Simulation summary

Within DFT-r2SCAN, Ti2NiPt (Pmm2) (at 2 GPa) is found to have a volume per atom of 14.3 Å^3/atom. orthorhombic CdCu2S4Si (Ama2) was studied in PET-OMat-S (machine-learned potential), where its polycrystalline transverse sound velocity equals 1.908 km/s and its θD from elastic constants equals 233.9 K. Within DFT-PBEsol, tetragonal PtTa2 (I4/mmm) is found to have an electronic DOS in a window of about ±0.2 eV centered on the Fermi energy of 0.951 states/eV per atom, an average electron speed at the Fermi level of 3.962 10⁵ m/s, an elastic stiffness constant C11 of 380.7 GPa, an elastic stiffness constant C12 of 159.6 GPa, an elastic stiffness constant C13 of 185.1 GPa and an elastic stiffness constant C33 of 416.2 GPa. Within evGW0@r²SCAN, La3NbO7 (Cmcm) is found to have a theoretical min. direct gap of 4.947 eV. Fe3Si (Fm-3m) (spins ferromagnetic) was studied in DFT-r2SCAN, where its electronic DOS in a window of about ±0.4 eV centered on the Fermi energy equals 0.692 states/eV per atom, its spin polarisation of the electronic states near the Fermi level equals -47.77 % and its largest atomic spin magnetic moment equals 2.717 μ_B. Experimentally, Fe3Si (Fm-3m) has an ordered moment of 1.2 μB (for Fe). orthorhombic STeTi (I212121) was studied in r²SCANh, where its volume per atom equals 31.5 Å^3/atom. tetragonal Cu2LiY2 (P4/mbm) (at 4 GPa) was studied in DFT-HSE06, where its volume per atom equals 20.4 Å^3/atom. Within DFT-r2SCAN, CrPd12 (Im-3) (remark: not the ground state) is found to have a lowest optical phonon frequency at Γ (imaginary shown as negative) of -200.1 1/cm. tetragonal Pt2ScY (P4/mmm) was studied in MS2, where its electronic DOS in a window of about ±0.2 eV centered on the Fermi energy equals 0.579 states/eV per atom and its average electron speed at the Fermi level equals 6.572 10⁵ m/s. Within DFT-PBEsol, Ti2NbRu3 (Amm2) is found to have a formation energy per atom of -0.21 eV per atom. Within PBE0, rhombohedral CuPSSi (R3m) (on the lattice of CuSiAsS) is found to have a theoretical E_gap of 1.73 eV. Within DFT-r2SCAN, Sn3GeSi2 (C2221) is found to have a volume per atom of 27.7 Å^3/atom. Within DFT-r2SCAN, chalcopyrite AgGaTe2 (+1.5% biaxial strain in the (001) plane, other dimensions held) is found to have a reciprocal of the direction-averaged inverse hole effective mass of 0.160 m0, an E_strain of 3.983 meV per atom and an avg. in-plane stress (+ = tension) of 1.393 GPa. trigonal Co4CuNi (P3m1) was studied in DFT-PBEsol, where its 589 nm reflectivity equals 69.82 %, its refractive index n (λ = 589 nm) equals 2.894, its extinction coefficient at 589 nm equals 4.815, its refractive index n (λ = 193 nm) equals 1.310 and its extinction coefficient at 193 nm equals 2.150. tetragonal NiRhTaZn (I-4m2) was studied in PET-OMat-S (machine-learned potential), where its formation energy per atom equals -0.39 eV per atom. rhombohedral Ag2O (R-3m) (+2.4% biaxial strain in the (0001) plane) was studied in SOGGA11, where its volume per atom equals 15.4 Å^3/atom. In experiments on unstrained Ag2O (Pn-3m), the volume is 17.50 Å³/atom (diffraction).